First-principles data

Compound & Symmetry & Functional & Result & experiment \\
\hline
Ra3SrS4 & Cmmm & DD-RSH-CAM & calculated direct gap E_g,dir 4.039 eV & - \\
LaSc2In3 & P4/mmm & PBEsol+SOC & electronic DOS in a window of about ±0.2 eV centered on the Fermi energy 0.667 states/eV per atom & - \\
ZnGeP₂ & C222 & r2SCAN & volume per atom 19.9 Å^3/atom & ZnGeP2 (I-42d): volume = 20.05 Å³/atom (diffraction) \\
PtCu₄ & I4/m & r2SCAN+rVV10 & volume per atom 12.2 Å^3/atom & - \\